Computed values

crystal & space group & system & measured & method & remark & result \\
\hline
orthorhombic antimony selenide & Pnma & - & highest zone-centre phonon = 213.3 cm⁻¹ (orthorhombic Pbnm, single crystal, Raman spectroscopy) & r²SCAN+D4 & without LO-TO splitting & highest-frequency Γ mode without LO–TO splitting 232 cm-1 \\
NaYbP2S6 & P-1 & - & - & SCAN & in its own antiferromagnetic order & magnetic moment per atom 0.0 μB per atom \\
Sc5Pb3 & P63/mcm & - & volume = 23.90 Å³/atom (diffraction) & r²SCAN & - & average volume per atom 24 Å^3/atom \\
BaMn2Sb2 & I4/mmm & - & Debye temperature = 202 K (tetragonal ThCr2Si2-type, calorimetric, heat capacity) & MS2 & - & longitudinal sound velocity 3.33 km/s; S-wave velocity V_S 1.86 km/s; Debye temperature θ_D 203 K \\
calcium metavanadate (CaV2O6) & C2/m & - & - & optB88-vdW & - & calculated minimum vertical gap between the valence and conduction bands 2.71 eV \\
cubic cesium lead chloride & - & - & volume = 35.22 Å³/atom (diffraction) & LDA & - & average volume per atom 34 Å^3/atom \\
rhombohedral cesium germanium chloride & R3m & - & - & r²SCAN & - & lattice parameter a 7.682 Å; c 9.510 Å \\
monoclinic gallium telluride & - & - & static permittivity = 10.6 (in the basal plane) & r²SCAN+D3 & - & low-frequency dielectric constant 11 \\
lanthanum copper oxysulfide (LaCuOS) & P4/nmm & - & volume = 17.00 Å³/atom (diffraction) & vdW-DF2 & - & average volume per atom 19 Å^3/atom \\
yttrium tritelluride (YTe3) & Cmcm & - & - & vdW-DF2 & - & average volume per atom 34 Å^3/atom \\
AlSb & F-43m & - & static permittivity = 12.04 & r²SCAN+D4 & - & low-frequency dielectric constant 11 \\
lithium oxide (Li2O) & Fm-3m & structure from r2SCAN relaxation & band gap = 8.0 eV & LAK & - & calculated VBM–CBM gap 6.0 eV \\
InSb2S4Cl & C2/m & - & - & r²SCAN+rVV10 & - & binding energy per atom relative to free atoms 3.35 eV per atom \\
Fe7C3 (iron carbide) & Pnma & - & - & vdW-DF-cx & - & magnetic moment per atom 1.2 μB per atom \\
scheelite-type BaWO4 & I41/a & - & - & MS2 & - & calculated minimum vertical gap between the valence and conduction bands 5.10 eV \\
copper nitride (Cu3N) & Pm-3m & - & volume = 13.87 Å³/atom (diffraction) & r²SCAN & - & average volume per atom 14 Å^3/atom \\
xenotime erbium phosphate & - & - & a = 6.851, c = 5.997 Å (diffraction) & r²SCAN+rVV10 & - & lattice parameter a 6.807 Å; c 5.964 Å \\
β-cesium sulfate & - & - & - & r²SCAN & - & calculated minimum vertical gap between the valence and conduction bands 6.05 eV \\
rock salt lanthanum monosulfide & - & - & - & rVV10 & without LO-TO splitting & highest-frequency Γ mode without LO–TO splitting 251 cm-1 \\
monazite neodymium phosphate & - & - & static permittivity = 10.3 (ceramic, microwave frequency) & r²SCAN & - & low-frequency dielectric constant 11 \\
rock salt cesium fluoride & - & - & a = 6 Å (rock-salt) & BLYP & - & lattice parameter a 6.216 Å \\
PbAlO(BO3) & Pnma & - & - & BLYP & - & E_form -2.4 eV per atom \\
cubic CoSe2 & Pa-3 & - & formation enthalpy = -105.5 kJ/mol (298.15 K, selected mean of calorimetric and electrochemical cell values) & HSE06+D3 & D3 may have made this false & E_form -0.5 eV per atom \\
CeNiC2 (cerium nickel carbide) & Amm2 & - & - & PBE0 & - & single-crystal elastic constant C33 282 GPa; single-crystal elastic constant C44 128 GPa; single-crystal elastic constant C66 81.3 GPa \\
orthorhombic dimolybdenum carbide & - & - & formation enthalpy = -52.3 kJ/mol, or -0.181 eV/atom (orthorhombic, 298 K) & LAK & - & E_form -0.1 eV per atom \\
hexagonal Laves phase TaFe2 & - & - & formation enthalpy = -57.8 kJ/mol & MACE-MPA-0 (a learned potential that was trained on PBE), at its own relaxed structure and not DFT's & - & E_form -0.2 eV per atom \\
AlB2-type ScB2 & P6/mmm & - & a = 3.146, c = 3.518 Å (hexagonal) & PBE+D3 & - & lattice parameter a 3.114 Å; c 3.484 Å \\
diamond cubic Si & Fd-3m & - & refractive index = 3.42 (mid-infrared) & LDA & of the electrons alone, at long wavelengths & refractive index n 3.64; n_max − n_min 0.000 \\
B3 aluminum phosphide & - & - & - & vdW-DF-cx & - & orientation-averaged shear modulus G 46.0 GPa; aggregate Young's modulus 117 GPa; isotropic Poisson's ratio 0.273; single-crystal elastic constant C11 127 GPa; single-crystal elastic constant C12 65.4 GPa; single-crystal elastic constant C13 65.4 GPa \\
c-hafnium(IV) nitride & - & - & - & HSE06 & - & E_form -1.6 eV per atom \\
Tl2CdSnSe4 (thallium cadmium tin selenide) & I-42m & - & - & optB86b-vdW & - & E_form -0.5 eV per atom \\
cuprous chromite (CuCrO2) & R-3m & - & smallest direct gap = 3.24 eV (powder, 295 K, diffuse reflectance) & optB88-vdW & - & calculated minimum vertical gap between the valence and conduction bands 1.65 eV \\